First-principles data

compound & symmetry & case & observed & functional & remark & computed smallest direct gap [eV] \\
\hline
gallium aluminum oxide (GaAl$_{3}$O$_{6}$) & R3, No. 146 & - & GaAl3O6 (alloy, R-3c): band gap 7.88 eV (film, XPS energy-loss onset) & PBE0@PBE & - & 7.424 \\
Al2TeSe & R3m & - & - & RPBE & - & 1.405 \\
BaSrSb$_{4}$O$_{12}$ & P2/m, No. 10 & - & - & HSE06@PBE & - & 4.488 \\
lutetium gallium oxide (LuGaO$_{3}$) & P3m1, No. 156 & (0001)-plane biaxial strain: -3.6% & - & GW (G0W0@PBE) & doubtful & 0.351 \\
CdI2-type hafnium disulfide & - & - & - & HSE06 & - & 2.695 \\
HfZrS4 & - & sheet, +1.6% uniaxial strain along a shortest lattice vector & - & HSE06@PBE & - & 2.144 \\
scandium gallium nitride (Sc$_{2}$GaN$_{3}$) & P3m1, No. 156 & lattice fixed to that of In$_{2}$GaN$_{3}$ & - & BLYP & - & 2.173 \\
21R-SiC & R3m & +1.6% biaxial strain in the (10-10) plane & unstrained SiC (cubic, F-43m): smallest direct gap 6.0 eV (300 K) & GFN1-xTB (tight binding) & - & 2.935 \\